Calculated properties

| Compound | Symmetry | System | Method | Remark | Result | expt. |
|---|---|---|---|---|---|---|
| Cu3In2AlO6 | P-3m1 | -1% biaxial strain in the (10-10) plane | PBEsol | - | c-axis length 17.16 Å; calculated density 6.110 g cm⁻³; mean nearest-neighbour (NN) spacing 1.888 Å; min. O–1NN distance 1.818 Å; longest O bond length in the first coordination shell 2.043 Å; out-of-plane strain ε⊥ for the (10-10) orientation 1.117 % | - |
| CeTi | R-3m | - | PBEsol | doubtful | c-axis length 15.55 Å | - |
| chalcopyrite AgAlSe2 | I-42d | -1.5% biaxial strain in the (100) plane | PBE | - | c-axis length 10.96 Å; calculated density 4.867 g cm⁻³; mean nearest-neighbour (NN) spacing 2.479 Å; min. Ag–1NN distance 2.668 Å; longest Ag bond length in the first coordination shell 2.671 Å; out-of-plane strain ε⊥ for the (100) orientation 1.896 % | unstrained AgAlSe2 (chalcopyrite, I-42d): a = 5.968, c = 10.77 Å (298 K), density 5.07 g/cm³ (X-ray) |
| wurtzite InSb | P63mc | +3.6% uniaxial strain along [11-20] | PBE | - | c-axis length 7.656 Å; calculated density 5.291 g cm⁻³; mean nearest-neighbour (NN) spacing 2.872 Å; min. In–1NN distance 2.872 Å; longest In bond length in the first coordination shell 2.903 Å; strain averaged over the two transverse directions -0.953 % | InSb (P63mc): a = 4.571, c = 7.522 Å (nanostructure, X-ray diffraction); unstrained InSb (F-43m): density 5.77 g/cm³ (300 K) |
| KLaZr2O6 | P4/mmm | - | PBE | doubtful | c-axis length 8.372 Å | - |
| Pb5SeTe4 | R-3m | -1.5% uniaxial strain along [11-20] | PBEsol | - | c-axis length 55.53 Å; calculated density 8.385 g cm⁻³; mean nearest-neighbour (NN) spacing 3.163 Å; min. Pb–1NN distance 3.068 Å; longest Pb bond length in the first coordination shell 3.218 Å; strain averaged over the two transverse directions 0.493 % | - |
| NaH2Sb3O9 | P-1 | - | r2SCAN | doubtful | c-axis length 8.239 Å; average distance from the Sb site to its first coordination shell 1.948 Å | - |
| NbMoN2 | P-3m1 | +1% biaxial strain in the (10-10) plane | PBEsol | - | c-axis length 5.767 Å; calculated density 8.768 g cm⁻³; mean nearest-neighbour (NN) spacing 2.183 Å; min. Mo–1NN distance 2.174 Å; longest Mo bond length in the first coordination shell 2.179 Å; out-of-plane strain ε⊥ for the (10-10) orientation -0.705 % | - |
| hcp Cd | P63/mmc | at 3 GPa | PBEsol | doubtful | c-axis length 5.491 Å | Cd (hcp, P63/mmc) at ambient pressure: a = 2.98, c = 5.62 Å (298 K) |
| ZrSiC2 | P63mc | - | PBEsol | doubtful | c-axis length 10.84 Å | - |
| BaZnF4 | R-3m | at 10 GPa | PBEsol | doubtful | c-axis length 17.62 Å | - |
| Al2NP | R-3m | +0.75% uniaxial strain along [1-100] | PBEsol | - | c-axis length 16.58 Å; calculated density 3.470 g cm⁻³; mean nearest-neighbour (NN) spacing 2.208 Å; min. N–1NN distance 2.136 Å; longest N bond length in the first coordination shell 2.185 Å; strain averaged over the two transverse directions -0.323 % | - |